Within r2SCAN, ZnBe2N2 (P-3m1) is found to have a cell volume per atom of 7.7 Å3/atom.
Pt2Nb4N3 (P63/mmc) (treated as non-magnetic) was studied in r2SCAN, where its cell volume per atom equals 12.7 Å3/atom.
When Cs2PtI6 (Fm-3m) is measured, the volume is 40.73 Å³/atom (diffraction). Within r2SCAN, Cs2PtI6 (Fm-3m) is found to have a cell volume per atom of 43.0 Å3/atom.
Mg4GeBiI (P-3m1) was studied in r2SCAN+rVV10, where its cell volume per atom equals 26.8 Å3/atom.
SrMgCl4 (I41/a) was studied in r2SCAN+rVV10, where its cell volume per atom equals 25.6 Å3/atom.
Experimentally, NaGaO2 (Pna21) has a volume of 13.12 Å³/atom (diffraction). NaGaO2 (Pna21) was studied in r2SCAN+rVV10, where its cell volume per atom equals 12.9 Å3/atom.
HfZrPd (P4/nmm) was studied in PBEsol, where its cell volume per atom equals 19.1 Å3/atom.
Experimentally, La2O3 (Ia-3) has a volume of 18.62 Å³/atom (diffraction). A-type La2O3 was studied in r2SCAN, where its cell volume per atom equals 16.4 Å3/atom.
Within r2SCAN+rVV10, YAgTe2 (P3m1) is found to have a cell volume per atom of 31.3 Å3/atom.
In experiments on MgGeO3 (C2/c), the volume is 10.88 Å³/atom (293 K, diffraction). LiNbO3-type MgGeO3 was studied in r2SCAN, where its cell volume per atom equals 9.4 Å3/atom.
Within r2SCANh, NbCu3Po4 (P-43m) is found to have a cell volume per atom of 28.5 Å3/atom.
AuPS (Pnma) was studied in r2SCAN, where its cell volume per atom equals 21.6 Å3/atom.